Benchmark for orthorhombic LuFeO3 (Pnma)

### Band gap
| source | value | notes |
|---|---|---|
| BEEF-vdW | 0.83 eV | calculated |
| PBEsol+DMFT | 2.92 eV | calculated |
| PBE | 0.58 eV | calculated |
| PBEsol | 0.00 eV | calculated |
| r2SCAN | 1.67 eV | calculated |
| vdW-DF-cx | 0.49 eV | calculated |
| LDA | 0.00 eV | calculated |
| PBE0 | 4.46 eV | calculated |
| mTASK, on the r2SCAN+U structure | 3.02 eV | calculated |
| LC-ωPBE, on the r2SCAN+U structure | 8.96 eV | calculated |
| HSE06 | 3.68 eV | calculated |
| revPBE+D3 | 0.65 eV | calculated |
| BLYP | 0.54 eV | calculated |
| r2SCAN with its own U and V, on the r2SCAN+U structure | 3.96 eV | calculated |
| experiment | 2.06 eV | optical gap, orthorhombic perovskite, powder, direct-transition Tauc fit, UV-vis absorbance |

### Net moment
| source | value | notes |
|---|---|---|
| r2SCAN+U | 0 μB/atom | calculated |
| LDA | 0.2 μB/atom | calculated |
| optPBE-vdW | 0.668 μB/atom | calculated |
| HSE12s | 1 μB/atom | calculated |
| PBEsol | 0.534 μB/atom | calculated |
| r2SCAN+rVV10 | 1 μB/atom | calculated |
| r2SCANh | 0 μB/atom | calculated |
| HSE06 | 1 μB/atom | calculated |
| r2SCAN | 0 μB/atom | calculated |
| experiment | 0.0108 μB | saturation moment per atom, orthoferrite, in a saturating field, weak ferromagnetic moment of canted antiferromagnet |

### Density
| source | value | notes |
|---|---|---|
| r2SCAN+U | 8.44 g/cm³ | calculated |
| HSE06 | 8.39 g/cm³ | calculated |
| r2SCANh | 8.53 g/cm³ | calculated |
| r2SCAN | 8.51 g/cm³ | calculated |
| experiment | 8.46 g/cm³ | single crystal, X-ray density, X-ray diffraction |

### Volume
| source | value | notes |
|---|---|---|
| PBE | 11.14 Å³/atom | calculated |
| r2SCAN+rVV10 | 10.79 Å³/atom | calculated |
| rVV10 | 11.27 Å³/atom | calculated |
| PBEsol | 10.66 Å³/atom | calculated |
| AM05 | 10.75 Å³/atom | calculated |
| optB88-vdW | 11 Å³/atom | calculated |
| vdW-DF3-opt2 | 10.86 Å³/atom | calculated |
| PBE0 | 10.95 Å³/atom | calculated |
| LDA | 9.51 Å³/atom | calculated |
| rev-vdW-DF2 | 10.91 Å³/atom | calculated |
| RPBE | 11.5 Å³/atom | calculated |
| r2SCAN | 10.92 Å³/atom | calculated |
| HSE06 | 11.04 Å³/atom | calculated |
| revPBE | 11.4 Å³/atom | calculated |
| experiment | 10.94 Å³/atom | diffraction |

### Highest zone-center phonon (calculated without LO-TO splitting)
| source | value | notes |
|---|---|---|
| r2SCAN+U | 650 cm⁻¹ | calculated |
| experiment | 654 cm⁻¹ | Raman scattering |

### Néel temperature
| source | value | notes |
|---|---|---|
| r2SCAN | 595 K | calculated |
| experiment | 623 K | orthoferrite, canted antiferromagnet, printed as Tc |